Simulation summary

compound & space group & case & theory & compression modulus [GPa] & measured \\
\hline
Co4Ir2NbW & Amm2 & - & PET-OMat-S (machine-learned potential) & 262 & - \\
Mg2HgSeTe2 & I-4m2 & - & PET-OMat-S (machine-learned potential) & 37 & - \\
NbTiCN & P-6m2 & - & PET-MAD-S 1.6 (machine-learned potential) & 198 & - \\
BaPb2Sb2 & Cmc21 & - & PET-OMat-S (machine-learned potential) & 27 & - \\
B2 AlNi & - & - & PBE & 159 & bulk modulus = 166 GPa \\
HfCd2O4 & Pbam & - & r2SCAN & 140 & - \\
SnSiC2 & P6_3mc & - & PBE+D3(BJ) & 157 & - \\
2H-InAs & - & - & PBEsol & 56 & InAs (F-43m): bulk modulus = 58 GPa (300 K) \\
GeSi5C5Sn & R3 & - & PBE & 158 & - \\
Ti4Zr5HfSi6 & Amm2 & - & PET-OMAD-S (machine-learned potential) & 124 & - \\
NaCl-type MgTe & - & relaxed from P3221 & LDA & 53 & - \\
RbCs2I3 & I4/mmm & - & PBE & 9 & - \\
Zn2CdMg3Se6 & P3m1 & - & MACE-MPA-0 (machine-learned potential) & 48 & - \\
zinc blende TiC & - & - & r2SCAN & 173 & TiC (Fm-3m): bulk modulus = 240 GPa \\
Ge6TeS2Se3 & Cm & - & PET-OMAD-S (machine-learned potential) & 31 & - \\
HgZnSSe & R3m & - & PET-OMat-S (machine-learned potential) & 52 & - \\
cubic TiSrO3 & Pm-3m & - & optB88-vdW & 178 & bulk modulus = 174 GPa \\
cubic perovskite AlLaO3 & - & - & r2SCAN & 213 & AlLaO3 (R-3c): bulk modulus = 190 GPa \\
GeSi3 & P3m1 & - & GFN1-xTB (tight binding) & 81 & - \\
SnC & P6_3mc & - & PBE & 123 & - \\
B2 AuMg & - & - & LDA & 103 & - \\
ferroelectric LiTaO3 & R3c & - & PBEsol & 128 & bulk modulus = 126.36 GPa (trigonal, 298 K, Hill average of measured adiabatic single-crystal elastic constants) \\
Pb3Ge5 & Pmm2 & - & PET-OMat-S (machine-learned potential) & 39 & - \\
Au2ClI & Amm2 & - & PBE+D3(BJ) & 24 & - \\